| crystal | space group | case | method | result | lab value |
|---|---|---|---|---|---|
| ScBiS3 | R3c | - | HSE | calculated electronic band gap 2.45 eV | - |
| La2PSe | P4/mmm | - | r²SCAN | ρλ perpendicular to the c-axis 20.13 10⁻¹⁶ Ω m²; ρλ along the c-axis 20.73 10⁻¹⁶ Ω m² | - |
| Be3ZnSe3Te | Pm | - | GGA-PBEsol | B0 69 GPa | - |
| Ga5PAsSb3 | R3m | (10-10)-plane biaxial strain: +1.6% | GGA-PBEsol | average volume per atom 26.2 Å³/atom | - |
| Cd3HgSb4As4 | R3m | +4.5% biaxial strain in the (0001) plane | GGA-PBEsol | lowest q = 0 optical phonon frequency ν_opt (minus sign if imaginary) 30.80 cm^-1 | - |
| CaLa2TiO6 | R-3 | - | HSE | formation energy per atom -3.39 eV/atom | - |
| MoNi4 | I4/m | -3% biaxial strain in the (001) plane | HISS | average volume per atom 10.8 Å³/atom | unstrained MoNi4 (I4/m): volume 11.66 Å³/atom (diffraction) |
| ZrMo2N | P4/nmm | - | rSCAN | N(E) within ~0.2 eV of EF 0.496 states/eV per atom | - |
| CsSnSb | P3m1 | - | r²SCAN | calculated Eg (direct) 0.448 eV | - |
| LaNiSi2 | R3m | - | r²SCAN | N(E) within ~0.2 eV of EF 0.464 states/eV per atom; mean magnitude of the group velocity on the Fermi surface 4.173 10⁵ m/s; unscreened plasma energy averaged over polarisation directions 3.657 eV; basal-plane Drude plasma energy ħω_p 3.836 eV; Drude plasma energy ħω_p along the c axis 3.268 eV; (ρλ)_avg over directions 18.06 10⁻¹⁶ Ω m² | - |
| HfTa3P2 | I4mm | - | GGA-PBEsol | formation energy per atom -0.73 eV/atom | - |
| Nb5Mo3C4 | Cm | - | SG4 | average volume per atom 13.2 Å³/atom | - |
| Ni3Pb | P63/mmc | - | r²SCAN | N(E) within ~0.2 eV of EF 0.668 states/eV per atom | - |
| orthorhombic Cu2GeSe3 | - | (010) plane strained biaxially by +1%, remaining dimensions unchanged | TM | N(E) within ~0.2 eV of EF 0.153 states/eV per atom | - |
| TiAg3 | P63/mmc | - | MACE-MPA-0 (machine-learned potential) | average volume per atom 17.5 Å³/atom | - |
| BaCrNiAs2 | I-4m2 | - | GGA-PBEsol | net magnetization 0.38 μ_B/atom | - |